Simulation summary

AlB2-type VB₂ [P6/mmm]; AM05; calculated band-gap energy 0.00 eV [experimental value: band gap = 0 eV (a metal, no gap)]
La2O2Se [P-3m1], +2.25% uniaxial strain along [0001]; HSE06@PBE; calculated band-gap energy 3.37 eV
2H-SnS2 [P-3m1], -2.25% uniaxial strain along [1-100], other dimensions held; r2SCAN+D3(BJ); calculated band-gap energy 1.45 eV [experimental value: unstrained SnS2 (2H polytype, hexagonal layered, P-3m1): band gap = 2.25 eV (single crystal, 300 K, FTIR optical absorption)]
AlN, -0.75% uniaxial strain parallel to [11-20]; DFT (PBEsol); calculated band-gap energy 4.13 eV [experimental value: unstrained AlN (hexagonal, P63mc): band gap = 6.28 eV (0 K)]
rhombohedral perovskite LaAlO₃, (0001) in-plane biaxial strain of +1%, no out-of-plane cell relaxation; PBE0@PBE; calculated band-gap energy 6.75 eV [experimental value: unstrained LaAlO3 (perovskite, R-3c): band gap = 5.6 eV]
trigonal ordered In₀.₅Al₀.₅P [P3m1], (0001) in-plane biaxial strain of -4.5%, no out-of-plane cell relaxation; B3LYP; calculated band-gap energy 2.39 eV [experimental value: In0.5Al0.5P (zincblende random alloy, F-43m): smallest direct gap = 2.6 eV (film, low-temperature optical absorption)]
InSb, at 6 GPa; DFT (PBE); calculated band-gap energy 0.17 eV [experimental value: InSb (zincblende, F-43m) at ambient pressure: band gap = 0.18 eV (298 K)]
rhombohedral TlYS₂ [R-3m]; HSE06@PBE; calculated band-gap energy 2.18 eV
delta-TiCu [P4/mmm]; PW91; calculated band-gap energy 0.00 eV
pyrite-type RuS2 [Pa-3]; GLLB-SC; calculated band-gap energy 1.53 eV [experimental value: band gap = 1.4 eV (laurite, approximate value)]
ScAlN2 [P4/mmm]; GW (G0W0@PBEsol); calculated band-gap energy 1.84 eV
rock-salt PbS, at 1 GPa; GW (G0W0@PBEsol); calculated band-gap energy 0.54 eV [experimental value: PbS (Fm-3m) at ambient pressure: band gap = 0.4 eV (bulk)]
β-NaN₃, at 10 GPa; GW (G0W0@PBE); calculated band-gap energy 7.14 eV
CdTe; GW (G0W0@PBEsol); calculated band-gap energy 1.39 eV [experimental value: band gap = 1.44 eV (β, 300 K)]
wurtzite BP [P6₃mc], -3.6% isotropic strain within the (11-20) plane; HSE06 hybrid DFT (remark: doubtful: the step to a band edge, which was taken from another method's bands, may not hold here); calculated band-gap energy 0.81 eV [experimental value: unstrained BP (F-43m): band gap = 2.0 eV (300 K)]
B3 AlP, +2.25% [001]/[110] shear strain; GW (G0W0@PBE); calculated band-gap energy 2.20 eV [experimental value: unstrained AlP (F-43m): band gap = 2.45 eV (300 K, indirect)]
trigonal Al₃NP₂ [P3m1], +1.6% isotropic strain within the (11-20) plane; HSE06 hybrid DFT; calculated band-gap energy 0.66 eV
cubic YTl [Pm-3m], in the unit cell of MgTl; DFT (PBE); calculated band-gap energy 0.00 eV
zinc-blende ZnS [F-43m]; HSE06 hybrid DFT; calculated band-gap energy 3.47 eV [experimental value: band gap = 3.7 eV (zinc blende)]
GaP, at 1.5 GPa; DFT (PBE); calculated band-gap energy 1.55 eV [experimental value: GaP (F-43m) at ambient pressure: band gap = 2.26 eV (300 K)]
orthorhombic CSi₃ [Fmm2]; DFT (PBE); calculated band-gap energy 0.00 eV
ZnO, +0.75% isotropic strain within the (0001) plane; DFT (PBE); calculated band-gap energy 0.72 eV [experimental value: unstrained ZnO (wurtzite, P63mc): band gap = 3.2 eV]
cubic KAg₃Br₄ [Pm-3m]; DFT-LDA; calculated band-gap energy 0.50 eV
zinc-blende CdSe [F-43m]; HSE06@PBE; calculated band-gap energy 1.37 eV [experimental value: band gap = 1.67 eV (zincblende)]
rhombohedral GeC [R-3m], +3% uniaxial strain parallel to [1-100]; r2SCAN+D3(BJ); calculated band-gap energy 0.60 eV
CuAu-ordered Ga₀.₅Al₀.₅As; PBE+D3(BJ); calculated band-gap energy 1.07 eV
beta1-NiZn [P4/mmm]; DFT (PBEsol); calculated band-gap energy 0.00 eV
B1 KI; DFT (PBEsol); calculated band-gap energy 3.89 eV [experimental value: optical gap = 5.8 eV (lowest absorption peak)]
tetragonal LuPd₂Si₂ [I4/mmm]; rSCAN; calculated band-gap energy 0.00 eV [experimental value: band gap = 0 eV (a metal, no gap)]
tetragonal Zr₂HfC₃ [I4/mmm], in the unit cell of Zr₂TaC₃; DFT-LDA; calculated band-gap energy 0.00 eV
orthorhombic ordered Sn₀.₅Ge₀.₅O₂ [Cmmm]; MS2; calculated band-gap energy 1.30 eV
KNaF2 [P4/mmm]; HSE06@PBE; calculated band-gap energy 7.82 eV